Simulation summary

At the r2SCAN+D3(BJ) level, monoclinic ZrSe3 (P21/m) (biaxial ε∥ = +1.5%, (001) plane) shows a cell parameter a of 5.509 angstrom, a b-axis length of 3.815 angstrom, a c-axis lattice parameter of 9.404 angstrom, a crystal density of 5.561 g/cc, a mean nearest-neighbor separation of 2.541 angstrom and a shortest bond length from Zr to its first coordination sphere of 2.739 angstrom. Measurements on ZrSe3 (monoclinic quasi-1D ZrSe3, P21/m) find a = 5.415, b = 3.753 Å (300 K, powder XRD, on the paper's own axes).

According to r2SCAN+D3(BJ), rhombohedral Se4O9 (R-3) has a cell parameter a of 8.984 angstrom, a c-axis lattice parameter of 14.02 angstrom, a crystal density of 4.677 g/cc, a mean nearest-neighbor separation of 1.730 angstrom, a shortest bond length from Se to its first coordination sphere of 1.655 angstrom and a longest Se–X distance (X = first-shell neighbor) of 1.846 angstrom.

According to r2SCAN, L12 GaFe3 (Pm-3m) has a cell parameter a of 3.641 angstrom, a crystal density of 8.162 g/cc and a mean nearest-neighbor separation of 2.575 angstrom. Measurements on GaFe3 (Pm-3m) find a = 3.701 Å (diffraction).

According to r2SCAN, LiZn2GaO4 (I-42m) has a cell parameter a of 4.515 angstrom, a c-axis lattice parameter of 8.894 angstrom, a crystal density of 4.971 g/cc and a mean nearest-neighbor separation of 1.904 angstrom.

At the r2SCAN level, tetragonal B2NP (P-4m2) (4 GPa) shows a cell parameter a of 2.885 angstrom, a c-axis lattice parameter of 4.116 angstrom, a crystal density of 3.228 g/cc, a mean nearest-neighbor separation of 1.727 angstrom, a shortest bond length from B to its first coordination sphere of 1.677 angstrom and a longest B–X distance (X = first-shell neighbor) of 1.878 angstrom.

At the PBEsol level, MoNi (P21/m) shows a cell parameter a of 2.574 angstrom, a b-axis length of 4.184 angstrom, a c-axis lattice parameter of 4.741 angstrom, a crystal density of 10.11 g/cc, a mean nearest-neighbor separation of 2.525 angstrom and a β (conventional cell) of 95.44 deg.

According to r2SCAN+D3(BJ), TiMo3S6Te2 (P3m1) has a cell parameter a of 3.295 angstrom, a c-axis lattice parameter of 25.45 angstrom, a crystal density of 5.437 g/cc, a mean nearest-neighbor separation of 2.467 angstrom, a shortest bond length from S to its first coordination sphere of 2.411 angstrom and a longest S–X distance (X = first-shell neighbor) of 2.432 angstrom.

According to r2SCAN+rVV10, monoclinic PbGe2Br6 (C2/m) has a cell parameter a of 17.26 angstrom, a b-axis length of 4.107 angstrom, a c-axis lattice parameter of 8.083 angstrom, a crystal density of 4.895 g/cc, a mean nearest-neighbor separation of 2.823 angstrom and a β (conventional cell) of 99.86 deg.